Crystal & Space group & Case & experiment & Method & Remark & Result \\
\hline
zinc monoxide (ZnO) & I4/m & (110) surface, film thickness 11.6 Å & ZnO (P63mc): electron affinity = 4.42 eV (photoemission ionisation energy minus band gap) & WC & - & electron affinity 4.4 eV \\
SnCuPdNi & F-43m & - & - & MACE-MPA-0 (machine-learned potential) & - & E_mix (ref. Ni2CuSn and Pd2CuSn, both Fm-3m) 34.35 meV per atom \\
orthorhombic MgGeN2 & Pna21 & V substituting for Ge, 1 in 8 & - & r2SCAN+rVV10 & - & calculated occupied-unoccupied gap 0.832 eV \\
Ti3HfSe8 & P1 & - & - & r²SCAN & - & volume 21 Å³ per atom \\
Sc2PTe2 & R-3m & sheet, 1 layer & - & r2SCAN-L & doubtful: it includes the strain energy of another functional's geometry & ΔHf -1.2 eV per atom \\
AlInSc & - & (11-20)-oriented film, approx. thickness 14 Å, Cd instead of the outermost Al & - & HISS & - & work function 4.4 eV \\
FeTa2S6 & C2/m & - & - & rVV10 & - & volume 20 Å³ per atom \\
Hf2InB2 & Cmmm & (110) surface, 9.1 Å film & - & r²SCAN & - & work function 3.7 eV \\
CuTaTi & P4/nmm & neutral V_Ti, supercell size: 24 atoms & - & r2SCAN+SOC & - & mean density of states in a window of roughly ±0.4 eV centred on EF 0.908 states/eV per atom \\
VZrTe4 & P2/m & - & - & HSE06+D3(BJ) & doubtful: it includes the strain energy of another functional's geometry & ΔHf -0.7 eV per atom \\
GaAu2Mn & Fm-3m & - & - & PBEsol & - & largest local magnetic moment (spin contribution) 3.853 Bohr magnetons \\
Al3ReU2 & P6_3/mmc & - & - & PBEsol & - & calculated band gap 0.0 eV \\
A15 Mo3Ge & - & W_Mo, 1 out of 24 & - & BLYP & - & mean density of states in a window of roughly ±0.4 eV centred on EF 0.517 states/eV per atom \\
MnFeCoNi & I-4m2 & neutral Mn-on-Co antisite, 32-atom cell, from the pure elements & - & MACE-MPA-0 (machine-learned potential) & - & E_form 0.3 eV \\
VTe3 & P2_1/m & 2D slab, 1L nanosheet & - & rev-vdW-DF2 & - & mean NN distance 2.745 Å; distance between the outermost atomic planes 6.681 Å; lattice constant a 3.537 Å; b-axis lattice constant 6.134 Å \\
GaIn2P2Sb & I-4m2 & - & - & r2SCAN+rVV10 & - & average electron effective mass 0.05 m_e \\
Th3P4-type La3Te4 & - & S_Te, 1 out of 16 & - & PBEsol & - & substitution energy -0.6 eV \\
Zr3Ti4NiSi8 & Pm & neutral Ni interstitial, 32-atom cell, from the pure elements & - & HSE06 & doubtful: it includes the strain energy of another functional's geometry & E_form -0.6 eV \\
TaLaBa2O6 & C2/m & As_O (4-fold site), 1 out of 24 & - & HSE06 & doubtful & calculated widest gap in the density of states around EF 1.835 eV \\
BaSO4 & Pnma & (001) surface, 10.7 Å film & - & r²SCAN & - & E_surf 0.4 J/m^2 \\
CuAuRh2Sc4 & R-3m & (10-10) surface, film thickness 6.6 Å & - & HISS & - & work function 3.4 eV \\
TiZr2N & P6_3/mmc & (11-20) surface, film thickness 7.9 Å & - & PBEsol & - & E_surf 2.0 J/m^2 \\
Rh2La & P6_3/mmc & - & Rh2La (Fd-3m): band gap = 0 eV (a metal, no gap) & r²SCAN & - & calculated band gap 0.0 eV \\
HfAgGe2 & P4/nmm & Al substituting for Ge (next to 4 Ge and 4 Hf), 1 in 16 & - & r²SCAN & - & lattice constant a 3.844 Å; lattice parameter c 9.597 Å; ⟨dNN⟩ (dopant site, 8-fold coordination) 2.807 Å; relative change in volume per atom -0.055 % \\
RhInO3 perovskite & - & (001) surface, film thickness 10.5 Å & - & HSE06 & - & valence band maximum below the vacuum level 5.9 eV \\
Pt2Si & P-62m & Ni substituting for Pt (11-fold site), 5.56% Ni & - & HSE06 & - & mean density of states in a window of roughly ±0.4 eV centred on EF 0.143 states/eV per atom \\
Sr2Pt4Zn3Al & P-4m2 & Cu substituting for Pt (site 2 of 3), 5% Cu & - & vdW-DF3-opt2 & - & mean density of states in a window of roughly ±0.4 eV centred on EF 0.362 states/eV per atom \\
Mo3V4 & R-3m & - & - & PBEsol & - & volume 14 Å³ per atom \\
Pt5MoV4 & P4/mmm & (110) surface, film thickness 7.6 Å & - & PBEsol & - & work function 4.9 eV \\
Ni2PtFe2Mn & Pm & - & - & r²SCAN & - & bulk modulus B0 137 GPa \\
Al2InNP2 & Imm2 & neutral V_In, supercell size: 30 atoms & - & LDA & doubtful: the moment doesn't fit the electron count, so bands are partly filled on this k-mesh & calculated widest gap in the density of states around EF 1.035 eV; calculated occupied-unoccupied gap 0.000 eV \\
Ir3Ru & P6_3/mmc & Ni_Ir, 1 out of 18 & - & TM & doubtful: it includes the strain energy of another functional's geometry & substitution energy 0.2 eV \\